DFT results

## PbHfO3 [No. 148], (11-20) surface plane, t_film = 11.0 Å
HISS results
theoretical band gap: 4.94 eV
observed: bulk PbHfO3 (perovskite, Pbam): band gap 3.4 eV (optical measurement)

## ordered Ga0.4Al0.6N [No. 12], (010) surface plane, t_film = 8.2 Å
HSEsol results
theoretical band gap: 3.31 eV
observed: Ga0.4Al0.6N (alloy, P63mc): band gap 5.0 eV (film, 10 K, band-edge photoluminescence peak)

## La4CuZn [No. 123], (110) surface plane, t_film = 7.9 Å
hybrid DFT (HSE06) results
theoretical band gap: 0.00 eV

## In6Ga2PtO8 [Fm-3m]
DFT-PBEsol results
theoretical band gap: 0.63 eV

## TaSn2 [Fddd], (010) surface, 4.9 Å film
hybrid DFT (HSE06) results
theoretical band gap: 0.00 eV

## TiAl5 [No. 12], (010) surface plane, t_film = 4.3 Å
hybrid DFT (HSE06) results
theoretical band gap: 0.00 eV

## ordered In0.5Ga0.5As [No. 38]
DFT (LDA) results
theoretical band gap: 0.00 eV
observed: In0.5Ga0.5As (alloy, F-43m): band gap 0.72 eV (polycrystal, 300 K, direct, n = 5e16 to 2.5e18 cm-3, photoconductivity)

## Y4Ru3Ni [I4/mmm], (100) surface, 11.9 Å film
HISS results
theoretical band gap: 0.00 eV

## IrPd5 [No. 187], (11-20) surface plane, t_film = 8.2 Å
DFT (r2SCAN) results
theoretical band gap: 0.00 eV

## Au7Cd2Ag [No. 8]
vdW-DF results
theoretical band gap: 0.00 eV

## IrNiCuAl [No. 216], (110) surface plane, t_film = 8.2 Å
rVV10 results
theoretical band gap: 0.00 eV

## ordered Ba0.25Sr0.75S [No. 123], (110) surface plane, t_film = 12.2 Å
hybrid DFT (HSE06) results
theoretical band gap: 3.30 eV

## Mg3Se2Te [No. 9], (010) surface plane, t_film = 13.0 Å
HISS results
theoretical band gap: 3.78 eV

## Y2NiN2 [No. 139]
DFT-PBEsol results
theoretical band gap: 0.00 eV

## Hf2CN4 [No. 164], (10-11) surface plane, t_film = 11.3 Å
HISS+SOC results
theoretical band gap: 4.33 eV

## InP, (110) film, about 10 Å thick
hybrid DFT (HSE06) results
theoretical band gap: 1.67 eV

## MgVGe [No. 129], (100) surface plane, t_film = 3.8 Å
hybrid DFT (HSE06) results
theoretical band gap: 0.00 eV

## IrRhZnIn [No. 215]
DFT (r2SCAN) results
theoretical band gap: 0.00 eV

## Sc5Fe [No. 2]
r²SCAN+rVV10 results
theoretical band gap: 0.00 eV

## BaSb2P [No. 12]
SCAN results
remark: doubtful: the gap is so narrow that the bands may be crossed or inverted
theoretical band gap: 0.10 eV

## FeCo4 [No. 166], (0001) surface plane, t_film = 4.0 Å
PBEsol+SOC results
theoretical band gap: 0.00 eV

## CoNi2Cu [No. 139], (100) surface plane, t_film = 5.2 Å
PBEsol+SOC results
theoretical band gap: 0.00 eV

## SrAuAg [No. 62], (110) surface plane, t_film = 4.0 Å
DFT (r2SCAN) results
theoretical band gap: 0.00 eV

## LaBiO2Se [No. 11], (110) surface plane, t_film = 10.3 Å
hybrid DFT (HSE06) results
theoretical band gap: 2.85 eV

## Mo2CrRuN4 [No. 164]
HISS results
theoretical band gap: 0.00 eV

## RbSb [No. 19], (001) surface plane, t_film = 12.7 Å
hybrid DFT (HSE06) results
theoretical band gap: 1.31 eV
observed: bulk RbSb (P212121): band gap 0.88 eV

## HfTiNbSn, (110)-oriented film, thickness of about 12 Å, with substitution of the outermost Sn by Pb
hybrid DFT (HSE06) results
theoretical band gap: 0.00 eV

## MnCoNiSe3 [P21/m]
DFT (r2SCAN) results
remark: doubtful
theoretical band gap: 0.00 eV

## AlBN2 [No. 156]
AM05 results
theoretical band gap: 4.05 eV

## Ba3LaO4 [No. 12], (010) surface plane, t_film = 5.7 Å
DFT (r2SCAN) results
theoretical band gap: 0.00 eV

## ordered GeS0.25Se0.75 [No. 11]
DFT (LDA) results
theoretical band gap: 0.87 eV
observed: GeS0.25Se0.75 (alloy, Pnma): band gap 1.27 eV (nanostructure, diffuse reflectance)

## AgAl3P2Te2 [P-4m2]
MGGAC results
theoretical band gap: 1.21 eV